Calculated properties

hybrid DFT (HSE06) gives Fr2Zn2Te3 in C2/m a calculated smallest direct gap of 1.371 eV.
HSEsol predicts that CsF5Pb2 in I4/mmm has a calculated smallest direct gap of 4.815 eV.
DFT (LDA) gives the (010) facet of KRbSe5 in Cm (21.0 Å thick) a calculated smallest direct gap of 0.811 eV.
HISS predicts that a (001) film of AsCaLi (approximately 8 Å thick, with Sr on the outermost Ca sites) has a calculated smallest direct gap of 0.919 eV.
GW (G0W0@r²SCAN) predicts that Ga3NP2 in Imm2 has a calculated smallest direct gap of 1.299 eV.
DFT (r2SCAN) gives the (101) facet of ordered In0.5Ga0.5Te in I4/mcm (5.2 Å thick) a calculated smallest direct gap of 0.562 eV.
DFT (LDA) predicts that the (100) facet of ordered In0.6Ga0.4P in I-4m2 (8.0 Å thick) has a calculated smallest direct gap of 1.246 eV.
r²SCAN+rVV10+SOC gives BeS3Te2Zn4 in R3m a calculated smallest direct gap of 0.608 eV.
PBEsol+U predicts that the (10-11) facet of Bi2O6Zn in P-31m (9.7 Å thick) has a calculated smallest direct gap of 0.265 eV. As measured, bulk Bi2O6Zn (P42/mnm) has an optical gap of 1.7 eV (diffuse reflectance).
DFT (LDA) gives the (100) facet of Cd2OSe in Cmc21 (7.5 Å thick) a calculated smallest direct gap of 1.256 eV.
HISS gives a sheet of AgInP2Se6 in P-31c (2 layers thick) a calculated smallest direct gap of 2.330 eV and a hole mass (harmonic mean over directions) of 0.579 m_e.
HSE06+D3(BJ) predicts that a sheet of Zr2SSe2Te in Cm (2 layers) has a calculated smallest direct gap of 0.562 eV.
r²SCAN+SOC predicts that HgP2 in P43212 has a calculated smallest direct gap of 1.470 eV.
DFT (PBEsol) gives the (100) facet of AgGeInO4 in I-4 (10.8 Å thick) a calculated smallest direct gap of 0.911 eV.
hybrid DFT (HSE06) predicts that CKN in Cc has a calculated smallest direct gap of 7.224 eV.
hybrid DFT (HSE06) predicts that N2Se2Sr5 in C2/m has a calculated smallest direct gap of 1.690 eV.
HSE06+D3(BJ) predicts that a sheet of Hf2S10Sn2Zr in Cm (2 layers thick) has a calculated smallest direct gap of 2.010 eV and a hole mass (harmonic mean over directions) of 0.423 m_e.
hybrid DFT (HSE06) gives Ba2O2SeTeZn2 in P3m1 a calculated smallest direct gap of 1.927 eV.
DFT (LDA) predicts that the (100) facet of ordered Ga0.2Al0.8As in I-4m2 (4.0 Å thick) has a calculated smallest direct gap of 1.999 eV.
hybrid DFT (HSE06) predicts that the (010) facet of Ca2FP in Pmmn (4.2 Å thick) has a calculated smallest direct gap of 0.985 eV.
vdW-DF2 predicts that the (10-11) facet of BiNa3 in P-3c1 (10.3 Å thick) (remark: doubtful: the gap is so narrow that the bands may be crossed or inverted) has a calculated smallest direct gap of 0.148 eV. When BiNa3 (bilayer (two triple layers), (001) oriented, P63/mmc) is measured, the band gap is 0.41 eV (few layers, film, 2 layers, 5 K, scanning tunnelling spectroscopy).
DFT (r2SCAN) predicts that the (010) facet of CaRb2Se4Zn2 in C2/m (6.2 Å thick) has a calculated smallest direct gap of 1.032 eV.
rev-vdW-DF2 predicts that MoS6SnW in Cm has a calculated smallest direct gap of 0.580 eV.
HSE06+D3(BJ) predicts that a sheet of MoS3SeW in Cm (1 ML) has a calculated smallest direct gap of 2.102 eV.